Computed values

GGA-PBEsol predicts that OsCrKO6 (space group P312, #149) has a density of states within about 0.2 eV of the Fermi level of 0.611 states/eV per atom, a spin polarisation near the Fermi level of 6.65 % and a largest spin moment on one atom of 1.156 μB.

r²SCAN gives Ni2CuSn (space group P4/mmm) a density of states within about 0.2 eV of the Fermi level of 0.514 states/eV per atom, a mean Fermi velocity of 4.934 10⁵ m/s, a shear modulus (Hill average) of 65.78 GPa, a Young's modulus (Hill average) of 174.4 GPa, an elastic constant C11 of 234.8 GPa and an elastic constant C12 of 121.1 GPa.

CHGNet 0.3.0 (machine-learned potential) predicts that Co7Fe (space group Fm-3m, #225) (+1% (001) biaxial strain) has a volume of 11.0 Å³ per atom.

optB88-vdW predicts that Zn3MgSe2Te2 (space group Pmm2, #25) has a hole mass (harmonic mean over directions) of 0.264 m_e.

LDA gives L10 PdMn (space group P4/mmm, #123) (remark: not the ground state) a net magnetic moment of 2.16 μB per atom.

HSE gives Cd4Hg2S3Se3 (space group P3m1, #156) (+1.6% (0001) biaxial strain) a strain normal to the (0001) plane of -1.313 %.

GAM gives SrCaCoMoO6 (space group P42/m) a net magnetic moment of 0.30 μB per atom.

r²SCAN predicts that Sr3Y2MoO9 (space group P-3m1) (on the lattice of Ba3Y2MoO9) has a computed band gap of 2.16 eV.

GGA-PBEsol predicts that lead metastannate (space group I4/mcm, #140) has a volume of 13.4 Å³ per atom. In the lab, PbSnO3 (Fd-3m) shows a volume of 15.39 Å³/atom (diffraction).

HSE gives VZrHf2N4 (space group Pmmm, #47) a volume of 11.2 Å³ per atom.

HSE predicts that Rh3Ni3Ru2Al8 (space group P4/mmm) (P4/mmm order with 83% unlike pairs) has a density of states within about 0.4 eV of the Fermi level of 0.271 states/eV per atom.

optPBE-vdW gives GaNiPd6 (space group P4/mmm, #123) a density of states within about 0.2 eV of the Fermi level of 1.613 states/eV per atom.

r2SCAN+SOC gives AlZn4Ag5 (space group P4/mmm, #123) a volume of 15.6 Å³ per atom.

SevenNet-0+D3(BJ) (machine-learned potential) gives Si2H2Cl4 (space group P2_1/c, #14) (pressure: 2 GPa) a volume of 19.2 Å³ per atom.

HSE06+D3 gives magnesium metagermanate (space group P2_1/m, #11) a computed band gap of 5.21 eV. Experiment gives MgGeO3 (Pbca) an optical gap of 5.68 eV (polycrystal, 295 K, diffuse reflectance).

SevenNet-0 (machine-learned potential) gives ZrRuCo4 (space group F-43m) (+1% biaxial strain in the (001) plane) an energy relative to the unstrained cell of 1.600 meV/atom and a mean in-plane stress, positive in tension of 1.980 GPa.

HSE predicts that Hf6NO (space group P3, #143) (remark: doubtful: it includes the strain energy of another functional's geometry) has an energy relative to the R-3 order of 2.211 meV/atom.

r²SCAN gives VNb3 (space group Cmcm, #63) (-3% axial strain in the [001] direction) a lattice constant a of 9.137 Å, a lattice constant b of 9.305 Å, a lattice constant c of 3.151 Å, a density of 8.172 g/cm³, a mean distance to the nearest neighbour of 2.745 Å and a longest distance from V to its first shell of neighbours of 3.353 Å.

PET-OMAD-S (machine-learned potential) predicts that Pt3AgMgSi (space group R3m, #160) has a bulk modulus of 171 GPa.

HSE gives SnSi4 (space group Imm2, #44) a computed smallest direct gap of 0.665 eV.

r2SCAN+D3(BJ) gives InAl3S4F4 (space group P3m1, #156) an elastic constant C13 of 26.42 GPa, an elastic constant C33 of 29.59 GPa, an elastic constant C44 of 12.88 GPa and a Poisson's ratio (Hill average) of 0.299.

MS2 predicts that BaCrV2O8 (space group P-3m1) (on the lattice of BaMoV2O8) has a net magnetic moment of 0.17 μB per atom.

GGA-PBEsol predicts that AlZnAg2Sc4 (space group R-3m, #166) has a formation energy of -0.35 eV per atom.

r2SCAN+D3(BJ) predicts that HfWS2Te2 (space group P-3m1, #164) (-1.5% equibiaxial strain in (0001), other strain components zero) has a mean distance to the nearest neighbour of 2.667 Å, a shortest distance from Hf to its first shell of neighbours of 2.906 Å and a longest distance from Hf to its first shell of neighbours of 2.906 Å.

GGA-PBEsol gives MoCrP2 (space group P-6m2, #187) (ordered P-6m2 structure with 12% unlike-atom pairs) a density of states within about 0.4 eV of the Fermi level of 0.529 states/eV per atom.

r²SCAN predicts that AlB3As4 (space group R3m, #160) (lattice parameters set to AlB3P4 values) has a mean distance to the nearest neighbour of 2.021 Å and a mean distance from the As site to its first shell of neighbours of 2.019 Å.

SevenNet-0 (machine-learned potential) gives Co6TiTa (space group I4mm, #107) a volume of 11.8 Å³ per atom.

WC predicts that barium zirconate (space group I4/mcm, #140) (shear strain of +4.5% between the [100] and [001] directions) has an energy relative to the unstrained cell of 7.575 meV/atom and a shear stress of 3.819 GPa.

PET-OMat-S (machine-learned potential) gives MoV4Ti (space group Cmmm, #65) a bulk modulus of 162 GPa.

GGA-PBEsol predicts that TiCuFeAl (space group F-43m) has a computed band gap of 0.00 eV.

r²SCAN gives GeSi4C (space group Imm2, #44) a volume of 16.9 Å³ per atom.

PET-OMAD-S (machine-learned potential) predicts that Al3In4As6Sb (space group R3m, #160) has a formation energy of -0.24 eV per atom.